DFT results

r2SCAN+rVV10 run on Ba6Sb3P (P21/c) finished: cell volume per atom = 45.0 Å^3/atom
DFT-r2SCAN run on RhPd2Pt6 (C2/m) finished: cell volume per atom = 15.1 Å^3/atom
DFT-r2SCAN run on GdFe4P12 (Im-3) finished: cell volume per atom = 13.8 Å^3/atom [experiment: volume = 13.93 Å³/atom (diffraction)]
DFT-r2SCAN run on Nb2Cr3Si3 (Amm2) finished: cell volume per atom = 13.9 Å^3/atom
r2SCAN+U run on VSrBaF₆ (P3̄1c) finished: cell volume per atom = 18.3 Å^3/atom
DFT-r2SCAN run on TcSc₃Na₄O₈ (R3̄m) finished: cell volume per atom = 11.4 Å^3/atom
r2SCAN+rVV10 run on CaSr₄S₅ (I4/mmm) finished: cell volume per atom = 26.4 Å^3/atom
DFT-r2SCAN run on AgCuMgLa (F4̄3m) finished: cell volume per atom = 22.1 Å^3/atom
r2SCAN+rVV10 run on HfSnBr6 (P-31c) finished: cell volume per atom = 33.4 Å^3/atom
r2SCAN+rVV10 run on K₂Sb₂Te₃S (P1) finished: cell volume per atom = 35.5 Å^3/atom
DFT-r2SCAN run on ZnRh₂Ta (Fm3̄m) finished: cell volume per atom = 14.6 Å^3/atom
r2SCAN+rVV10 run on UAc₂Cs₃S₆ (C2/m) finished: cell volume per atom = 33.3 Å^3/atom
r2SCAN+rVV10 run on In3ZrSe6 (P21/m) finished: cell volume per atom = 26.3 Å^3/atom
r2SCAN+rVV10 run on C₁₆H₁₁NO₂ (P1̄) finished: cell volume per atom = 9.6 Å^3/atom
DFT-r2SCAN run on Au₆MnHf (C2/m) finished: cell volume per atom = 17.5 Å^3/atom
r2SCAN+rVV10 run on HfCdCl₆ (P3̄1c) finished: cell volume per atom = 26.5 Å^3/atom